BaHo2PdO5 (P4/mbm): calculated and measured properties

### Volume
| source | value | notes |
|---|---|---|
| PET-OMat-S (machine-learned potential) | 14.03 Å³/atom | calculated |
| DFT (PBE) | 13.98 Å³/atom | calculated |
| DFT (PBEsol) | 13.48 Å³/atom | calculated |
| DFT (r2SCAN) | 13.64 Å³/atom | calculated |
| r2SCANh | 13.55 Å³/atom | calculated |
| experiment | 13.84 Å³/atom | diffraction |

### Lattice constant c
| source | value | notes |
|---|---|---|
| DFT (PBEsol) | 5.811 Å | calculated |
| experiment | 5.855 Å | diffraction |

### Lattice constant a
| source | value | notes |
|---|---|---|
| DFT (PBEsol) | 6.463 Å | calculated |
| experiment | 6.522 Å | diffraction |